Simulation summary

Task: estimate the HSE06@PBE result for Ba4PdO6 in R-3c.
Answer: calculated E_gap 2.8 eV

Q: What does DFT-PBEsol give for Ta4Nb4SiCN4 in C222 (-4.5% biaxial strain in the (001) plane, other dimensions held)?
A: The calculated E_gap is 0.0 eV.

In the lab, unstrained YTaO4 (P2/c) shows a band gap of 5.1 eV (powder, absorption edge and luminescence excitation).
Task: estimate the rev-vdW-DF2 result for YTaO4 in I-4m2 (+0.8% biaxial strain in the (001) plane).
Answer: calculated E_gap 2.5 eV

Q: What does HSE06@PBE give for ordered AlSe0.25S0.75 in Pm?
A: The calculated E_gap is 2.5 eV.

Task: estimate the DFT-PBE result for ZrVMn in Imma (+1.5% uniaxial strain along [010], other dimensions held).
Answer: calculated E_gap 0.0 eV

As measured, unstrained MnTe (hexagonal, P63/mmc) has an optical gap of 1.25 eV (300 K, optical absorption and reflection).
Q: What does DFT-PBEsol give for MnTe in Cmcm (+3% biaxial strain in the (001) plane)?
A: The calculated E_gap is 0.0 eV.

In the lab, MnTe0.5Se0.5 (alloy, P63mc) shows a band gap of 2.7 eV (film, UV-visible optical transmission).
Q: What does optB88-vdW give for ordered MnTe0.5Se0.5 in P3m1 (spins alternating (11-20) planes)?
A: The calculated E_gap is 1.1 eV.

When unstrained TiO2 (phase not stated) is measured, the band gap is 3.2 eV (bulk).
Q: What does GFN1-xTB (tight binding) give for TiO2 in P6222 (-1% biaxial strain in the (10-10) plane)?
A: The calculated E_gap is 3.1 eV.

Task: estimate the DFT-PBE result for Sc5InN6 in P2/m.
Answer: calculated E_gap 0.5 eV

Q: What does DFT-r2SCAN give for B2NP in P-6m2?
A: The calculated E_gap is 0.6 eV.

Q: What does DFT-HSE06 give for Li8GeO6 in R-3 (-0.8% biaxial strain in the (0001) plane)?
A: The calculated E_gap is 6.1 eV.

Q: What does HSE06@PBE give for InGa7P5As3 in Cm (+2% uniaxial strain along [010]) (remark: doubtful: the k-mesh, or the interpolation on it, may be too coarse)?
A: The calculated E_gap is 1.4 eV.